Computed values

cubic NbRhCu4 intermetallic in F-43m, no. 216, pressurized to 3 GPa
functional: PET-MAD-S 1.6 (machine-learned potential)
volume: 12.4 Å^3/atom

tetragonal barium vanadium nitride (BaVN2) in P4/nmm, no. 129
functional: HISS
volume: 15.0 Å^3/atom

monoclinic barium strontium magnesium phosphide (Ba2SrMg2P4) in C2/m, no. 12
functional: r²SCAN
volume: 26.5 Å^3/atom

Cs2KRbAu2P2 in Pm, at 2 GPa
functional: SevenNet-l3i5 (machine-learned potential)
volume: 30.8 Å^3/atom

monoclinic CsHSe in P21/m, no. 11
functional: r2SCAN+D3(BJ)-ATM
volume: 33.2 Å^3/atom

trigonal CGeSi4 in P3m1, no. 156
functional: PET-OMAD-S (machine-learned potential)
volume: 17.0 Å^3/atom

cubic As4SiS8 in F-43m, no. 216, pressurized to 2 GPa
functional: r²SCAN
volume: 21.3 Å^3/atom

Ag2Al in Fm-3m
functional: r²SCAN
volume: 18.9 Å^3/atom

tetragonal Ta3W2Cu intermetallic in P4/mmm, no. 123
functional: HSE
volume: 16.3 Å^3/atom

Ti2CrMo3 in R-3m
functional: OFR2
volume: 15.7 Å^3/atom

Ti2Rh4SiGe in Cmmm
functional: OFR2
volume: 13.7 Å^3/atom

orthorhombic CO2 in Pna21, no. 33
functional: r²SCAN
volume: 7.6 Å^3/atom
expt.: CO2 (Pa-3): volume = 14.82 Å³/atom (150 K, diffraction)